## K2CdGeSe3S [Cm, no. 8]
r²SCAN results
volume per atom: 27.1 Å³/atom

## NiGaSn2O6 [R3, no. 146]
vdW-DF2 results
volume per atom: 12.6 Å³/atom

## Sc6N5 [C2/m, no. 12]
OFR2 results
volume per atom: 12.4 Å³/atom

## Ca3Y [P4/nmm]
GGA-PBEsol results
volume per atom: 37.7 Å³/atom

## PtTeSe4 [P-1, no. 2]
rVV10 results
volume per atom: 25.7 Å³/atom

## HfZr2TiN4 [P3m1, no. 156]
GGA-PBEsol results
volume per atom: 11.1 Å³/atom

## tetragonal SrNbO3
MACE-MPA-0 (machine-learned potential) results
volume per atom: 13.4 Å³/atom
measured: SrNbO3 (Pnma): volume 13.07 Å³/atom (diffraction)

## stannite Cu2ZnGeTe4
PET-MAD-S 1.6 (machine-learned potential) results
volume per atom: 27.3 Å³/atom

## Co3Sn4 [R-3m]
GGA-PBEsol results
volume per atom: 17.6 Å³/atom

## Zr3PAs [Cmcm, no. 63]
GGA-PBEsol results
volume per atom: 19.6 Å³/atom

## ilmenite-type cadmium metagermanate
AM05 results
volume per atom: 11.5 Å³/atom
measured: CdGeO3 (C2/c): volume 13.41 Å³/atom (diffraction)

## PtBrCl2 [C2/c, no. 15]
r²SCAN results
volume per atom: 25.2 Å³/atom